compound & symmetry & case & theory & cell volume per atom [Å3/atom] & measured \\
\hline
2H-WSe$_{2}$ & - & at a pressure of 1 GPa & vdW-DF & 23 & WSe2 (P63/mmc) at ambient pressure: volume 20.15 Å³/atom (diffraction) \\
rhombohedral graphite (C) & #166 & +2% strain applied along the [11$\bar{2}$0] axis & r2SCAN+rVV10 & 9 & unstrained C (R-3m): volume 8.74 Å³/atom (diffraction) \\
Sc$_{2}$Te$_{3}$ & #11 & - & PBEsol & 29 & Sc2Te3 (Fddd): volume 29.41 Å³/atom (298 K, diffraction) \\
Zr$_{2}$CO & #166 & -0.5% strain applied along the [0001] axis & r²SCAN & 13 & - \\
Sb$_{2}$Te$_{2}$O$_{7}$ & #12 & - & PBEsol & 16 & - \\
LaPtSbO$_{6}$ & #149 & - & PBEsol & 14 & - \\
Heusler MnCo$_{2}$Sn & - & -3% strain applied along the [110] axis & PBEsol & 13 & unstrained MnCo2Sn (Fm-3m): volume 13.57 Å³/atom (diffraction) \\
Zn$_{4}$S$_{2}$SeTe & #156 & - & BEEF-vdW & 24 & - \\
GaAlAsSb & #25 & - & PBEsol+D3 & 26 & - \\
PtTe & #63 & - & PET-OMAD-S (machine-learned potential) & 22 & PtTe (P63/mmc): volume 19.93 Å³/atom (diffraction) \\
InAlMo$_{2}$O$_{8}$ & #164 & +1% isotropic strain within the (0001) plane & PET-OMAD-S (machine-learned potential) & 16 & - \\
Cd$_{2}$HgZn$_{2}$S$_{5}$ & #160 & - & r²SCAN & 23 & - \\
RbMoSO$_{6}$ & #149 & - & PBEsol+U & 15 & - \\
Zn$_{2}$SeS & #8 & - & r2SCAN+D3(BJ) & 21 & - \\
ZnTe & #160 & - & LDA & 27 & ZnTe (F-43m): volume 28.22 Å³/atom (diffraction) \\
Be$_{3}$ZnSe$_{4}$ & #215 & - & optB88-vdW & 19 & - \\
IrNi5 & Cmmm & -0.75% biaxial strain in the (010) plane & r²SCAN & 11 & - \\
In$_{2}$Bi & #194 & - & r²SCAN & 29 & - \\
Ga$_{3}$PAs$_{2}$ & #156 & +1.5% strain applied along the [0001] axis & MS2 & 22 & - \\
CsCl-type FeSi & - & at a pressure of 12 GPa & PBEsol & 10 & - \\
SbAsO$_{4}$ & #88 & - & rev-vdW-DF2 & 12 & SbAsO4 (P21/m): volume 14.65 Å³/atom (diffraction) \\
Mo$_{3}$S$_{4}$SeTe & #8 & at a pressure of 2 GPa & r2SCAN+D3(BJ) & 19 & - \\
Fr$_{2}$K$_{2}$OCl$_{2}$ & #139 & - & rSCAN & 34 & - \\
LaHTeSe & #6 & - & PET-MAD-S 1.6+D3(BJ) (machine-learned potential) & 27 & - \\